Computed values

With PBEsol, harmonic, on the crystal relaxed again in that, we obtain for Co3O4 (Fd-3m) a highest phonon at Γ with LO-TO splitting of 643 cm⁻¹.

With LDA, we obtain for tetragonal pentaniobium trisilicide (I4/mcm, tetragonal) a volume of 15.6 Å³ per atom. Experimentally, it has a volume of 16.03 Å³/atom (diffraction).

With r2SCAN0, we obtain for orthorhombic CaZn₂ (Imma, orthorhombic) a volume of 21.2 Å³ per atom.

Calculations on B2 RuGa (Pm-3m) with HSE06+D3 yield a volume of 12.9 Å³ per atom. As measured, RuGa (Pm-3m) has a volume of 13.64 Å³/atom (diffraction).

With PBE+D3, we obtain for perovskite potassium zinc fluoride an isotropic shear modulus of 35.0 GPa, an isotropic Young's modulus of 90.7 GPa, an isotropic Poisson's ratio of 0.297, an elastic constant C11 of 126 GPa, an elastic constant C12 of 48.6 GPa and an elastic constant C13 of 48.6 GPa. Experimentally, it has a shear modulus of 39.2 GPa (perovskite, 295 K, Hill average of measured single-crystal constants, ultrasonic pulse), a Poisson's ratio of 0.289 (cubic perovskite, 295 K, Hill average of measured single-crystal elastic constants, ultrasonic pulse), a C11 of 134.5 GPa and a C12 of 52.7 GPa.

With revPBE, we obtain for reedmergnerite (NaSi₃BO₈) an isotropic shear modulus of 44.5 GPa, an isotropic Young's modulus of 108 GPa, an isotropic Poisson's ratio of 0.213, an elastic constant C11 of 204 GPa, an elastic constant C12 of 10.5 GPa and an elastic constant C13 of 41.2 GPa.

Calculations on monoclinic Tl₂Hg₃S₄ (C2/c, monoclinic) with r2SCAN0 yield a lattice constant a of 11.789 Å, a lattice constant b of 6.706 Å, a lattice constant c of 13.378 Å and a cell angle β of 113.56 degrees.

With r2SCAN+D3, we obtain for Fe2As (P4/nmm) a volume of 13.7 Å³ per atom. When it is measured, the volume is 13.10 Å³/atom (diffraction).

With HSE06+D3, we obtain for orthorhombic gadolinium orthoferrite (Pnma, orthorhombic) an elastic constant C33 of 317 GPa, an elastic constant C44 of 98.4 GPa and an elastic constant C66 of 123 GPa.

Calculations on jadarite NaLiHSiB₃O₈ with r2SCAN, at 300 K with vibrations yield a volume of 10.1 Å³ per atom. When NaLiHSiB3O8 (P21/c) is measured, the volume is 9.90 Å³/atom (298 K, diffraction).

Calculations on orthorhombic rhodium(III) sulfide (Pbcn, orthorhombic) with AM05 yield a volume of 15.2 Å³ per atom. Experiment gives it a volume of 15.54 Å³/atom (diffraction).

With HSEsol, we obtain for Heusler-type trimanganese silicide a volume of 14.1 Å³ per atom. In experiments on it, the volume is 11.67 Å³/atom (diffraction).

With B3LYP, we obtain for CsCl-type ErAu a lattice constant a of 3.601 Å. Experiment gives it a = 3.527 Å (diffraction).

With HSEsol, we obtain for zincblende zinc sulphide (F4̄3m, cubic) an isotropic shear modulus of 35.8 GPa, an isotropic Young's modulus of 93.7 GPa, an isotropic Poisson's ratio of 0.308, an elastic constant C11 of 111 GPa, an elastic constant C12 of 66.9 GPa and an elastic constant C13 of 66.9 GPa. When it is measured, the shear modulus is 31.5 GPa (sphalerite, 298 K), the Young's modulus is 75 GPa (zincblende), the Poisson's ratio is 0.29 (sphalerite, CVD material), the C11 is 104 GPa (cubic, single crystal) and the C12 is 62.7 GPa (zinc blende).

With B3LYP, we obtain for ZrSeS (P3m1) (remark: it relaxed far from the starting structure) a volume of 42.7 Å³ per atom.

With RPBE, we obtain for dolomite (calcium magnesium carbonate) a calculated band gap of 5.09 eV.